Simulation summary

crystal & space group & system & theory & remark & result & experimental value \\
\hline
Sc8 Te1 & P$\bar{6}$2m & neutral Sc-site vacancy (11-fold site), supercell of 27 atoms & r²SCAN & - & average DOS within approximately ±0.4 eV of the Fermi level 1.125 states/eV per atom & - \\
Co2HfSi2 & I4/mmm & Li substituting for Hf, 1 in 5 & r²SCAN & - & energy of substitution 2.1 eV & - \\
Au1 C2 Hf4 Zn1 & P$\bar{6}$m2 & neutral Hf-site vacancy (site 1 of 2), supercell of 32 atoms & r²SCAN & - & average DOS within approximately ±0.4 eV of the Fermi level 0.550 states/eV per atom & - \\
I1 O6 Pb1 Sc1 & P312 & - & HSE & - & calculated largest energy gap near the Fermi level 3.337 eV; calculated E$_{gap}$ (HOMO-LUMO) 3.337 eV & - \\
Al5 Co1 Cu1 Ni3 & P4mm & neutral Ni-site vacancy (site 2 of 3), pure-element reservoirs, 40-atom supercell & BEEF-vdW & doubtful: it includes the strain energy of another functional's geometry & E$_{form}$ 1.2 eV & - \\
N5 Ti2 Zr3 & C2/m & substitutional W on the Zr site (site 1 of 2), site fraction 1/15 & r2SCAN+SOC & - & average DOS within approximately ±0.4 eV of the Fermi level 0.377 states/eV per atom & - \\
Al1 Ga4 La5 & P4/mmm & - & r²SCAN & - & atomic volume 27 Å³/atom & - \\
Ba2 Mn1 O6 U1 & Fm$\bar{3}$m & - & r²SCAN & - & highest spin magnetic moment among all atomic sites 4.282 Bohr magnetons & - \\
Ca2BiAsO6 & Cmc21 & - & OFR2 & - & atomic volume 14 Å³/atom & volume 14.75 Å³/atom (diffraction) \\
Ag2 S6 Te1 V3(10$\bar{1}$0) slab & P$\bar{6}$2m & d$_{slab}$ = 14.1 Å & r²SCAN & - & vacuum work function 4.7 eV & - \\
Cd3 Mg3 Se5 Te1 & P3m1 & substitutional I on the Se site (site 5 of 5), site fraction 1/20 & MACE-MPA-0 (machine-learned potential) & - & energy of substitution 0.9 eV & - \\
Ag1 Bi2 O6 Pt1 & R3 & substitutional P on the O site (4-fold site), site fraction 1/18 & SevenNet-l3i5 (machine-learned potential) & - & energy of substitution 2.1 eV & - \\
Br3 Cl1 Os1 & Cc & neutral antisite Cl on the Br sublattice (site 2 of 3), supercell of 30 atoms & r2SCAN+rVV10 & - & mean radial displacement of the defect's first coordination shell (positive outward) -0.008 angstrom; largest atomic shift in the host crystal 0.025 angstrom & - \\
As1 Co1 S1(010) slab & Pca2$_1$ & d$_{slab}$ = 5.5 Å & PBEsol+U & - & ionization potential 5.1 eV & - \\
Ag1 Nb1 Zr2(110) slab & P4/mmm & d$_{slab}$ = 9.6 Å & DFT-LDA & doubtful & average DOS within approximately ±0.2 eV of the Fermi level 1.288 states/eV per atom & - \\
stibnite Sb$_2$S$_3$ & - & isolated sheet, 1L nanosheet & DFT-LDA & doubtful: it includes the strain energy of another functional's geometry & formation energy per atom -0.3 eV per atom & - \\
As1 Np2 P1 & P4/mmm & - & MACE-MPA-0 (machine-learned potential) & - & Debye temperature derived from elastic moduli 159.5 K & - \\
Cs2 K1 Rb1 Se5 Te1 & Cm & - & SCAN & doubtful: it includes the strain energy of another functional's geometry & formation energy per atom -1.0 eV per atom & - \\
Lu4S3O4 & Amm2 & - & GGA-PBEsol & - & harmonic mean of the directional hole effective masses 0.762 m_e & - \\
Ga2 Mg1 Ti1 & P4/mmm & substitutional Cd on the Mg site, site fraction 1/8 & MS-B86bl & - & average DOS within approximately ±0.4 eV of the Fermi level 0.404 states/eV per atom & - \\
Ge3 Ir4 La2 Zn1 & P$\bar{4}$m2 & neutral La-site vacancy, supercell of 30 atoms & mBEEF & - & average DOS within approximately ±0.4 eV of the Fermi level 0.485 states/eV per atom & - \\
Ba1 Ga1 Zn1 & Pnma & neutral native Zn interstitial, supercell of 24 atoms & GAM & - & average DOS within approximately ±0.4 eV of the Fermi level 0.553 states/eV per atom & - \\
Ce1 Ru1 Sn1 & C2/m & - & N12 & - & calculated energy band gap 0.0 eV & - \\
HfPd2Si2 & I4/mmm & - & GGA-PBEsol & without LO-TO splitting & highest Γ-point phonon frequency 551 cm⁻¹ & - \\